## cesium sodium bromide (Cs2NaBr3) (Immm, orthorhombic)
r2SCAN+rVV10 results
calculated density: 3.60 g/cc
decomposition energy (negative if stable): 78 meV atom⁻¹
cohesive energy: 3.08 eV/atom

## LiGeI3 (Cm, monoclinic)
r2SCAN+D4 results
mean atomic volume: 38.2 Å3/atom

## potassium manganese oxide (KMn2O4) (P21/m, monoclinic)
r2SCAN+U results
net magnetic moment μ: 0.00 μB per atom

## Li2MgHfS4 (I-4m2)
HSE results
computed direct gap Eg^dir: 1.77 eV

## matlockite-type BaClF (P4/nmm)
HSE results
net magnetic moment μ: 0.00 μB per atom

## K4Cr3O6Br7 (P-1, triclinic)
r²SCAN results
calculated density: 3.11 g/cc
decomposition energy (negative if stable): 137 meV atom⁻¹
cohesive energy: 3.67 eV/atom

## sodium lanthanum bromide (Na3LaBr6) (P21/c, monoclinic)
r2SCAN+rVV10 results
formation energy: -1.95 eV/atom

## CuTe2Br (P21/c)
r2SCAN+rVV10 results
calculated density: 5.74 g/cc
decomposition energy (negative if stable): -40 meV atom⁻¹
cohesive energy: 2.89 eV/atom

## barium zinc antimonide (BaZn2Sb2) (Pnma, orthorhombic)
HSEsol results
computed band gap: 0.26 eV

## niobium silicide (Nb3Si) (I-4, tetragonal)
r²SCAN results
mean atomic volume: 17.0 Å3/atom
expt.: Nb3Si (Pm-3m): volume 18.79 Å³/atom (diffraction)

## Fe2GeN3 (C2221)
r²SCAN results
highest magnetic moment on any atom: 3.27 μB
Js: 0.00 T
energy of the lowest non-ferromagnetic order relative to the ferromagnetic state: -321.6 meV per magnetic atom

## iron nickel nitride (Fe7NiN2) (Fm-3m, cubic)
r²SCAN results
formation energy: -0.06 eV/atom

## rubidium osmium chloride (RbOsCl6) (P4/nmm, tetragonal)
r2SCAN+rVV10 results
formation energy: -1.15 eV/atom

## Hf2ON2 (P-3m1, trigonal)
GGA-PBE results
formation energy: -2.01 eV/atom

## KSiBO4 (Cm)
r²SCAN results
calculated density: 2.86 g/cc
decomposition energy (negative if stable): 8 meV atom⁻¹
cohesive energy: 6.03 eV/atom

## thallium aluminum selenide (TlAlSe2) (I4/mcm, tetragonal)
HSEsol results
computed direct gap Eg^dir: 0.88 eV
computed fundamental gap including spin–orbit effects: 0.65 eV
calculated density: 6.38 g/cc
decomposition energy (negative if stable): -62 meV atom⁻¹

## potassium aluminum selenide (KAlSe2) (I-42d, tetragonal)
r2SCAN+rVV10 results
calculated density: 3.33 g/cc
cohesive energy: 3.81 eV/atom

## Ag2BaGeSe4 (I222, orthorhombic)
HSE results
computed direct gap Eg^dir: 1.18 eV
calculated density: 5.63 g/cc
expt.: band gap 1.57 eV (298 K, diffuse reflectance), density 5.821 g/cm³ (orthorhombic, calculated from X-ray cell)

## Cr2F5 (chromium(II,III) fluoride) (C2/m, monoclinic)
GGA-PBE results
computed direct gap Eg^dir: 1.21 eV

## thallium barium mercury selenide (Tl2BaHgSe4) (I222, orthorhombic)
r2SCAN+rVV10 results
net magnetic moment μ: 0.00 μB per atom

## PtBrCl (R-3m, rhombohedral)
r2SCAN+rVV10 results
computed band gap: 1.69 eV

## NaLaI4 (P2/m)
HSE06+D3 results
computed direct gap Eg^dir: 3.17 eV
computed fundamental gap including spin–orbit effects: 2.89 eV
calculated density: 4.70 g/cc
decomposition energy (negative if stable): 83 meV atom⁻¹

## sodium barium nitride (NaBaN) (P-62m, hexagonal)
r²SCAN results
mean atomic volume: 19.1 Å3/atom

## NaBa4CuO4(CO3)2 (I-42m)
r²SCAN results
bulk modulus K: 77 GPa